Simulation summary

crystal	space group	measured	functional	shear modulus μ [GPa]	tensile modulus [GPa]
tetragonal Fe1 In1 Li2 O4	I-4m2	-	r²SCAN+U	69	174
Mn8FeGe7N16	P-4	-	r²SCAN	71	187
rhombohedral Al2 Hf1 Mn2 N4 O1	R-3m	-	r²SCAN	86	224
orthorhombic beta-LiAlO<sub>2</sub>	-	-	r²SCAN	63	156
CaY3O2N2	I4/mmm	-	r²SCAN	111	269
cubic Sn1 Te1 Ti6	Pm-3	-	r²SCAN+rVV10	60	154
rhombohedral Ge1 In1 Te2	R-3m	-	DFT-LDA	22	58
monoclinic C5 Mo1 Re1 W3	Pm	-	r²SCAN	302	726
rhombohedral As2 Mg9 Mn1 O16	R-3m	-	r²SCAN+U+rVV10	95	234
Mn2TiGe	Fm-3m	-	r²SCAN	52	133
hexagonal C3 Lu1 W2	P6<sub>3</sub>/mmc	-	r²SCAN	190	470
InSiSe	R-3m	-	r²SCAN	15	38
orthorhombic Hf2 O9 V2	Cmce	-	r²SCAN+U	53	139
hexagonal Ni1 Si1 Th1	P6<sub>3</sub>/mmc	-	r²SCAN	43	115
TiW	C2/m	-	r²SCAN	64	171
triclinic Al2 F3 H3	P1	-	r²SCAN	53	109
tetragonal Ge2 Nb1 Si8 W4	I4/mmm	-	GGA-PBEsol	176	416
rhombohedral Ca1 I6 K4	R-3c	-	r²SCAN+rVV10	7	19
rhombohedral Ca2 In1 Pt3	R-3m	-	GGA-PBEsol	52	135
tetragonal Ag3 Sn1	I4/mmm	Ag3 Sn1 (Pmmn): Young's modulus 75 GPa (nanoindentation)	r²SCAN+rVV10	24	67
YPtSi3	I4mm	-	r²SCAN	49	132
monoclinic Br1 Cl8 Na1 Ti2	P2<sub>1</sub>	-	r²SCAN+U+rVV10	8	21
monoclinic Pd9 Sb9 Ti7	C2	-	GGA-PBEsol	39	106
orthorhombic B1 Mn2 Re1	Cmcm	-	r²SCAN	136	333